Formula & Space group & System & Theory & Calculated band-gap energy [eV] & lab value \\
\hline
ordered Mg$_{0.25}$Cd$_{0.5}$Zn$_{0.25}$S & No. 156 & -3.6% uniaxial strain along [11-20] & GGA-PBE & 1.52 & - \\
ordered Sc$_{0.25}$In$_{0.25}$Al$_{0.5}$N & No. 10 & +2% biaxial strain in the (001) plane & GW (G₀W₀@PBE) & 2.47 & - \\
chalcopyrite AgAlTe$_2$ & - & +1.6% biaxial strain in the (001) plane, other dimensions held & HSE06@PBE & 1.73 & unstrained AgAlTe2 (I-42d): band gap 2.3 eV \\
rhombohedral Al$_{4}$NiIrRu$_{2}$ & #166 & - & LDA & 0.00 & - \\
cubic SrZrO$_3$ & No. 221 & - & HSE06 & 4.92 & - \\
TlAuSe & No. 123 & at 15 GPa & GGA-PBEsol & 0.00 & - \\
CuAsBr2I2 & P2/m & at 1.5 GPa & r2SCAN+D3(BJ) & 0.00 & - \\
Sr2GaTaO6 & I4/m & -1% uniaxial strain along [001] & HSE06@PBE & 6.02 & - \\